Computed values

Within r2SCAN meta-GGA, triclinic Hf<sub>2</sub>Ag<sub>3</sub>F<sub>14</sub> (#2) is found to have a formation energy of -2.75 eV/atom.
PtIn6Ga2O8 (Fm-3m) was studied in r2SCAN meta-GGA, where its formation energy equals -1.67 eV/atom.
Within r2SCAN meta-GGA, tetragonal SnTh<sub>2</sub>N<sub>2</sub> (#139) is found to have a formation energy of -1.54 eV/atom.
Within r2SCAN meta-GGA, orthorhombic MnYSi (#62) is found to have a formation energy of -0.66 eV/atom.
orthorhombic strontium selenogallate (#66) was studied in r2SCAN meta-GGA, where its formation energy equals -1.24 eV/atom.
Within HSE06 hybrid DFT, monoclinic VNiO<sub>4</sub> (#15) is found to have a formation energy of -1.78 eV/atom.
Within r2SCAN meta-GGA, monoclinic Ga<sub>6</sub>Mn<sub>5</sub> (#12) is found to have a formation energy of -0.18 eV/atom.
cubic GaCo<sub>2</sub>Ge (#225) was studied in r2SCAN meta-GGA, where its formation energy equals -0.06 eV/atom.
Within r2SCAN meta-GGA, tetragonal Th<sub>2</sub>LaSi<sub>6</sub> (#141) is found to have a formation energy of -0.64 eV/atom.
triclinic MgCrVP<sub>2</sub>O<sub>8</sub>F<sub>2</sub> (#2) was studied in r²SCAN+U, where its formation energy equals -2.75 eV/atom.
hexagonal cesium magnesium tribromide (#194) was studied in r²SCAN+rVV10, where its formation energy equals -1.91 eV/atom.
rhombohedral KTe<sub>3</sub>O<sub>6</sub>F (#148) was studied in r²SCAN+rVV10, where its formation energy equals -1.47 eV/atom.
Within r2SCAN meta-GGA, tetragonal Mn<sub>2</sub>YGe<sub>2</sub> (#139) is found to have a formation energy of -0.59 eV/atom.
Within r2SCAN meta-GGA, YFe2Si2 (I4/mmm) is found to have a formation energy of -0.58 eV/atom.
Al2SiO4F2 (Pnma) was studied in r2SCAN meta-GGA, where its formation energy equals -3.43 eV/atom. Experiment gives Al2SiO4F2 (Pnma) a formation enthalpy of -3084 kJ/mol (topaz, powder, 298.15 K, oxide-melt solution calorimetry with ancillary data).
Within r²SCAN+U, Li3FeIn2O6 (C2/m) is found to have a formation energy of -1.96 eV/atom.
orthorhombic Li<sub>2</sub>S<sub>2</sub>O<sub>7</sub> (#62) was studied in r2SCAN meta-GGA, where its formation energy equals -1.77 eV/atom.
Within r2SCAN meta-GGA, tetragonal Pd<sub>4</sub>Ni (#139) is found to have a formation energy of -0.02 eV/atom.
Ti3TlBi5 (P6/mmm) was studied in r²SCAN+rVV10, where its formation energy equals -0.17 eV/atom.
Within r2SCAN meta-GGA, cubic InHfPd<sub>2</sub> (#225) is found to have a formation energy of -0.74 eV/atom.
cubic SnHfF<sub>6</sub> (#225) was studied in r2SCAN meta-GGA, where its formation energy equals -3.38 eV/atom.
rhombohedral CaMnTi<sub>8</sub>P<sub>12</sub>O<sub>48</sub> (#148) was studied in r²SCAN+U, where its formation energy equals -2.85 eV/atom.
orthorhombic KLi<sub>2</sub>O<sub>3</sub>H<sub>3</sub> (#63) was studied in r²SCAN+rVV10, where its formation energy equals -1.60 eV/atom.
HgBiAs (C2/m) was studied in r²SCAN+rVV10, where its formation energy equals 0.02 eV/atom.
Within r2SCAN meta-GGA, double perovskite barium manganese tungstate (#225) is found to have a formation energy of -2.79 eV/atom.
Within r²SCAN+rVV10, orthorhombic Sm<sub>2</sub>BaTe<sub>4</sub> (#62) is found to have a formation energy of -1.85 eV/atom.
Ca2LaRuO6 (Pc) was studied in r²SCAN+rVV10, where its formation energy equals -2.77 eV/atom.
Within r2SCAN meta-GGA, cubic Mg<sub>4</sub>Ag<sub>3</sub>F<sub>12</sub> (#204) is found to have a formation energy of -2.88 eV/atom.
Within r2SCAN meta-GGA, tetragonal Ga<sub>2</sub>ZnZr (#123) is found to have a formation energy of -0.53 eV/atom.
Within r2SCAN meta-GGA, orthorhombic CoLa<sub>3</sub>Si<sub>2</sub> (#62) is found to have a formation energy of -0.59 eV/atom.
Within r2SCAN meta-GGA, γ-tellurium dioxide is found to have a formation energy of -1.06 eV/atom. Experimentally, TeO2 (P41212) has a formation enthalpy of -77.69 kcal/mol (298 K).
orthorhombic (NH<sub>4</sub>)<sub>4</sub>(CO<sub>3</sub>)(HCO<sub>3</sub>)<sub>2</sub>·H<sub>2</sub>O (#42) was studied in r²SCAN+rVV10, where its formation energy equals -0.92 eV/atom.